According to r²SCAN, Ba3IrO5 (P4bm, #100) has a cell volume per atom of 18.3 A^3/atom.
At the r²SCAN level, HfMnN2 (I41/amd, #141) shows a cell volume per atom of 11.3 A^3/atom.
At the r2SCAN+U level, HfLaMnO5 (P21, #4) shows a cell volume per atom of 13.3 A^3/atom.
According to optB86b-vdW, Hg2Li2Te3 (R-3m, #166) has a cell volume per atom of 29.6 A^3/atom.
At the r2SCAN+rVV10 level, CoNiS4Sn (Imma, #74) shows a cell volume per atom of 18.4 A^3/atom.
At the r2SCAN+U level, O2SrTi (C2/m, #12) shows a cell volume per atom of 14.7 A^3/atom.
According to r²SCAN, CoHf2P4Sr (P2/m, #10) has a cell volume per atom of 19.7 A^3/atom.
At the r²SCAN level, N3Nb2Sc (Fddd, #70) (NSP calculation) shows a cell volume per atom of 10.8 A^3/atom.
At the r2SCAN+rVV10 level, F8TaY (Pc, #7) shows a cell volume per atom of 12.2 A^3/atom.
At the r²SCAN level, N8Sc3Ti5 (R-3m, #166) shows a cell volume per atom of 10.1 A^3/atom.
At the r²SCAN level, BaCo3Sc (P3m1, #156) shows a cell volume per atom of 24.5 A^3/atom.
At the r²SCAN level, O3Sr4 (Pmmm, #47) shows a cell volume per atom of 21.9 A^3/atom.
At the r²SCAN level, GeMgN5Sc3 (P2/m, #10) shows a cell volume per atom of 11.5 A^3/atom.
At the r²SCAN level, SrSc2TiS6 (P21/c) shows a cell volume per atom of 21.7 A^3/atom.
According to r²SCAN, NdTa2Zr3 (P4/nmm, #129) has a cell volume per atom of 23.2 A^3/atom.
According to r2SCAN+rVV10, Br8GeSb (R-3m, #166) has a cell volume per atom of 35.6 A^3/atom.
At the r2SCAN+rVV10 level, GeSb2Zn (Pna21, #33) shows a cell volume per atom of 28.1 A^3/atom.
At the r²SCAN level, GdInO2 (R-3m, #166) shows a cell volume per atom of 17.2 A^3/atom.
At the r²SCAN level, Au2Ga2SiO4 (Cm) (no spin) shows a cell volume per atom of 16.2 A^3/atom.
According to r2SCAN+U, O3SiV (C2/c, #15) has a cell volume per atom of 10.5 A^3/atom.
At the r2SCAN+rVV10 level, BiGa2O5 (Pmc21, #26) shows a cell volume per atom of 11.5 A^3/atom.
According to r2SCAN+rVV10, Sn2F (Cmmm) (no spin) has a cell volume per atom of 26.5 A^3/atom.
According to r²SCAN, Ba2MgTe3 (Pnma, #62) has a cell volume per atom of 38.1 A^3/atom.
As measured, CaB2O4 (Pccn) has a volume of 10.35 Å³/atom (diffraction). At the r²SCAN level, CaB2O4 (calcium metaborate) (Pccn, #56) shows a cell volume per atom of 9.1 A^3/atom.
At the r²SCAN level, BiO6PaTh (Imm2, #44) shows a cell volume per atom of 14.0 A^3/atom.
At the r2SCAN+rVV10 level, BSc3Se6 (P-6m2, #187) shows a cell volume per atom of 25.2 A^3/atom.
At the r²SCAN level, BaMn3S4 (R-3m) shows a cell volume per atom of 20.5 A^3/atom.
At the r2SCAN+rVV10 level, MnNb3S6 (P3m1, #156) shows a cell volume per atom of 18.1 A^3/atom.
At the r²SCAN level, Co4GeNb5 (R3m, #160) shows a cell volume per atom of 14.8 A^3/atom.
According to r2SCAN+rVV10, Fe2S7Zr (Pm, #6) has a cell volume per atom of 15.8 A^3/atom.
According to r²SCAN, Mg2O5Ta2 (P-1, #2) has a cell volume per atom of 11.2 A^3/atom.
When PTi2 (P-62m) is measured, the volume is 14.75 Å³/atom (diffraction). At the r²SCAN level, PTi2 (Pnnm, #58) shows a cell volume per atom of 15.2 A^3/atom.